formula; symmetry; theory; bulk modulus [GPa]; measured
CuIn2AsTe2; Cc; r2SCAN+rVV10; 53; -
PdZn3; Pm-3m; DFT (r2SCAN); 132; -
MnCd12As23; P1; r2SCAN+rVV10; 41; -
BaZn2(AsO4)2; P21/c; r2SCAN+rVV10; 80; -
Sr2SF2; P-3m1; DFT (r2SCAN); 62; -
La3CuO6; P2/m; r2SCAN+U; 128; -
B1 lead monoselenide; -; DFT (r2SCAN); 52; bulk modulus = 54 GPa (clausthalite)
In2SbSe; I41/amd; DFT (r2SCAN); 58; -
Ti2WRe; Fm-3m; DFT (r2SCAN); 219; -
Ba2HfTiO6; Fm-3m; r2SCAN+rVV10; 181; -
LaN2; C2/c; DFT (r2SCAN); 107; -
Fe31Pd32Sb; I4/mmm; DFT (r2SCAN); 175; -
Cr3B2; P4/mbm; DFT (r2SCAN); 245; -
MgFe(CO3)2; R-3; r2SCAN+U; 121; -
PrRh2Ge2; I4/mmm; DFT (r2SCAN); 131; -
Sc3ReO; Cmcm; DFT (r2SCAN); 130; -
LaCu4Si2; Cmmm; DFT (r2SCAN); 118; -
LaMn3Cr4O12; Im-3; r2SCAN+U; 218; -
Lu2CTe; P63/mmc; r2SCAN+rVV10; 101; -
Ti5Os; Cmmm; DFT (r2SCAN); 145; -
Zr48IrSi15; P1; DFT (r2SCAN); 118; -
SrCaGe; P4/nmm; DFT (r2SCAN); 34; -
Zr5Ga6; Cmmm; DFT (r2SCAN); 121; -
CaPt3P; P4/nmm; DFT (r2SCAN); 154; -
LiIn2I3; Pnma; r2SCAN+rVV10; 16; -
CuNb2Te4; P21/m; r2SCAN+rVV10; 64; -
W3Mo; Fm-3m; r2SCAN+rVV10; 315; -
Na2Au3Zn; R-3m; r2SCAN+rVV10; 79; -
Hf3Co2Au3; P-62m; DFT (r2SCAN); 161; -
RhPd; R-3m; DFT (r2SCAN); 226; Rh0.5Pd0.5 (fcc solid solution, Fm-3m): bulk modulus = 223 GPa (300 K, synchrotron XRD in diamond anvil cell)
Cu3AsSe4; Pmn21; DFT (r2SCAN); 68; -
La2Zn5Sn; Cmcm; DFT (r2SCAN); 71; -